Computed values

We ran HSE06 hybrid DFT on RbBe₄As₃ [P4/mmm] and found that its ρ is 4.005 g/cm3, its avg. NN distance rNN is 2.430 Å, its lattice parameter along the a axis is 3.770 Å, its unit cell dimension c is 10.10 Å and its mean Rb-site bond distance (CN = 20) is 3.800 Å. We ran optB88-vdW on W₃VS₆Se₂ [P3m1] and found that its total magnetic moment per atom is 0.1 μ_B/atom. When Ba₂Sc₂O₅ [Pbam] (at 6 GPa) is calculated with RS-DDH, the onset energy of strong light absorption (abs. coeff. 10/μm) is 6.174 eV, the optical reflectance for 589 nm light is 10.71 %, the optical constant n at 589 nm is 1.973, the extinction coefficient at 589 nm is 0.000, the optical constant n at 193 nm is 2.532 and the extinction coefficient at 193 nm is 0.207. When Ti₄VGe₃ [I4/mcm] (+2.4% uniaxial strain along [110]) is calculated with PET-OMAD-S (machine-learned potential), the elastic strain energy is 6.357 meV atom⁻¹ and the stress along the uniaxial loading direction (positive for tension) is 5.510 GPa. Measurements on unstrained CdTe (F-43m) find a volume of 34.01 Å³/atom (diffraction). We ran MACE-MPA-0+D3(BJ) (machine-learned potential) on wurtzite CdTe (-1.6% biaxial strain in the (10-10) plane) and found that its cell volume per atom is 35 Å^3/atom. We ran r2SCAN meta-GGA on chalcopyrite ZnSnP₂ [I-42d] (+2% biaxial strain in the (001) plane, other dimensions held) and found that its onset energy of strong light absorption (abs. coeff. 10/μm) is 2.060 eV, its optical reflectance for 589 nm light is 38.77 %, its optical constant n at 589 nm is 4.220, its extinction coefficient at 589 nm is 0.567, its optical constant n at 193 nm is 1.431 and its extinction coefficient at 193 nm is 2.506. When Rb₂PbI₄ [C2/m] is calculated with PET-OMat-S (machine-learned potential), the lowest zone-center optical phonon frequency (negative if imaginary) is 29.81 cm-1. When SrLu₂HfO₆ [R-3] (+2% biaxial strain in the (0001) plane, other dimensions held) is calculated with HSE06 hybrid DFT, the avg. NN distance rNN is 2.175 Å, the smallest first-neighbour distance of strontium is 2.569 Å and the longest Sr–neighbour distance in the first coordination sphere is 2.569 Å. We ran DFT (PBEsol) on RbNiO₆I [P312] (on the lattice of KNiO6I) and found that its elastic stiffness c33 is 80.09 GPa, its elastic stiffness c44 is 25.20 GPa, its VRH Poisson's ratio is 0.300, its speed of sound (longitudinal, polycrystalline) is 5.140 km/s, its isotropic aggregate VS is 2.745 km/s and its Debye temperature from elastic constants is 375.4 K. When RbBrF [I4/mmm] (on the lattice of RbClF) is calculated with DFT-LDA, the me* is 0.94 m₀. In experiments on CdSe (P63mc), the volume is 28.05 Å³/atom (diffraction). When CdSe [P3₁21] is calculated with rMS-RPBEl, the cell volume per atom is 26 Å^3/atom. In experiments on C12H12S4 (P21/c) at ambient pressure, the volume is 10.66 Å³/atom (296 K, diffraction). We ran SevenNet-0+D3(BJ) (machine-learned potential) on C₁₂H₁₂S₄ [P2₁/c] (at 6 GPa) and found that its cell volume per atom is 8 Å^3/atom. When Ag₂HgSnS₂Te₂ [Aem2] is calculated with PET-OMat-S (machine-learned potential), the incompressibility is 39 GPa. When TaNbO₅ [Pm] (+2.4% biaxial strain in the (001) plane, other dimensions held) is calculated with DFT (PBEsol) (remark: doubtful), the me* is 0.45 m₀. We ran EAM (force field) on FePtNi2 [P4/mmm] and found that its lowest zone-center optical phonon frequency (negative if imaginary) is 149.3 cm-1. When TiOsFeAl [F-43m] (+2.4% biaxial strain in the (001) plane) is calculated with DFT (PBEsol), the mean density of states in a window of roughly ±0.2 eV centred on EF is 0.827 states/eV per atom, the average Fermi velocity is 2.564 10⁵ m/s, the spin polarization P close to the Fermi level is -59.61 %, the maximum spin magnetic moment on a single atom is 0.897 μB, the MAE per atom (> 0 for easy axis) is -0.157 meV atom⁻¹ and the magneto-crystalline anisotropy energy (MAE) per volume (positive values favour an easy axis) is -1.876 MJ/m³. We ran PBEsol+DMFT on VCr₂InB₄ [Pmmm] and found that its largest paramagnetic-state d-shell local moment at long times is 0.324 μB, its largest unscreened (instantaneous) d-shell local moment is 1.951 μB and its quasiparticle mass enhancement is 1.323. We ran r2SCAN meta-GGA on TiRh₄Zn₂Ge [P4/mmm] (-1% biaxial strain in the (001) plane) and found that its mean density of states in a window of roughly ±0.2 eV centred on EF is 0.257 states/eV per atom, its elastic strain energy is 2.107 meV atom⁻¹ and its average in-plane stress (tensile positive) is -2.327 GPa. We ran HSE06 hybrid DFT on Cd₆Ni [R-3] and found that its computed E_gap is 0.0 eV. When HfTi₂Ga₄ [Immm] is calculated with r2SCAN meta-GGA, the formation energy per atom is -0.5 eV/atom. As measured, CsAgCdS2 (alloy, I4/mmm) has a band gap of 2.42 eV (diffuse reflectance). We ran r2SCANh on CsAgCdS₂ [P2/c] and found that its computed E_gap is 3.0 eV. Measurements on InSb (F-43m) find a volume of 33.98 Å³/atom (diffraction). We ran AM05 on InSb [P4₂/mnm] and found that its cell volume per atom is 37 Å^3/atom. We ran BEEF-vdW on TaRuCo₂ [P4/mmm] and found that its cell volume per atom is 13 Å^3/atom. When Nb4Ga3 [P6/mmm] (+1% uniaxial strain along [1-100], other dimensions held) is calculated with SG4, the mean density of states in a window of roughly ±0.2 eV centred on EF is 0.845 states/eV per atom, the elastic strain energy is 1.038 meV atom⁻¹ and the stress along the uniaxial loading direction (positive for tension) is 2.654 GPa.